hexagonal GST-124 (R-3m) was studied in DFT-LDA, where its volume equals 30 Å³ per atom.
C14 Laves phase NbFe2 (P63/mmc) (-4.5% biaxial strain in the (0001) plane) was studied in SevenNet-0 (machine-learned potential), where its volume equals 12 Å³ per atom.
Ce2SnPbO6 (R3) (+3% biaxial strain in the (0001) plane) was studied in GGA-PBEsol, where its volume equals 17 Å³ per atom.
quartz (silicon(IV) oxide) (P3_121) was studied in r2SCAN+D4, where its volume equals 12 Å³ per atom. Experimentally, it has a volume of 12.56 Å³/atom (298 K, diffraction).
Within GGA-PBE, face-centered cubic elemental ruthenium is found to have a volume of 14 Å³ per atom. Experiment gives Ru (P63/mmc) a volume of 13.55 Å³/atom (diffraction).
GaAlO3 (R3c) was studied in PET-OMAD-S (machine-learned potential), where its volume equals 9 Å³ per atom.
GeSi2O6 (C222) (+3% uniaxial strain along [010]) was studied in GGA-PBEsol, where its volume equals 15 Å³ per atom.
Within SevenNet-0 (machine-learned potential), N3W2Zr (Immm) (remark: doubtful: it relaxed to a cell whose proportions differ from the given one's by over 8%) is found to have a volume of 11 Å³ per atom.
Ni5Cu3Al4 (P3m1) was studied in SevenNet-0 (machine-learned potential), where its volume equals 12 Å³ per atom.
defect chalcopyrite CdGa2Te4 (I-4) was studied in GGA-PBEsol, where its volume equals 31 Å³ per atom. Experiment gives it a volume of 31.32 Å³/atom (diffraction).
AlGa2NSb2 (I-4m2) (+2% biaxial strain in the (110) plane) was studied in PET-MAD-S 1.6 (machine-learned potential), where its volume equals 22 Å³ per atom.
Mo3ReS4Se4 (P-6m2) (-1% biaxial strain in the (0001) plane) was studied in PBE+D3(BJ), where its volume equals 18 Å³ per atom.
Al2Ga2In3P7 (R3m) (+1.2% biaxial strain in the (10-10) plane) was studied in DFT-LDA, where its volume equals 22 Å³ per atom.
wurtzite gallium monophosphide (+2% biaxial strain in the (0001) plane) was studied in GGA-PBE, where its volume equals 22 Å³ per atom. Experimentally, unstrained GaP (F-43m) has a volume of 20.24 Å³/atom (diffraction).
Within GFN1-xTB (tight binding), Al2AsP (R3m) (+0.5% biaxial strain in the (0001) plane) is found to have a volume of 22 Å³ per atom.
CdS5Zn4 (R3m) (+2% uniaxial strain along [0001]) was studied in PET-OMat-S (machine-learned potential), where its volume equals 22 Å³ per atom.
anti-Ruddlesden-Popper Sr4Sb2O (I4/mmm) was studied in SCAN, where its volume equals 31 Å³ per atom.
Within DFT-LDA, BaSrO2 (R-3m) (R-3m order) is found to have a volume of 18 Å³ per atom.
Within GFN1-xTB (tight binding), AlAs4Ga3 (Amm2) (at 2 GPa) is found to have a volume of 23 Å³ per atom.
Within AM05, t-zirconium(IV) oxide is found to have a volume of 11 Å³ per atom. Measurements on it find a volume of 11.13 Å³/atom (diffraction).
Ba3Nb2VO9 (P-3m1) was studied in PBE+U, where its volume equals 14 Å³ per atom.
FeNiO2 (P4/mmm) (-2.25% biaxial strain in the (001) plane) was studied in MACE-MPA-0 (machine-learned potential), where its volume equals 10 Å³ per atom.
BrClK2 (R-3m) (+1.5% uniaxial strain along [11-20]) was studied in GGA-PBE, where its volume equals 35 Å³ per atom.
Within GGA-PBE, cubic disilver oxide (Pn-3m) is found to have a volume of 19 Å³ per atom. In the lab, it shows a volume of 17.98 Å³/atom (diffraction).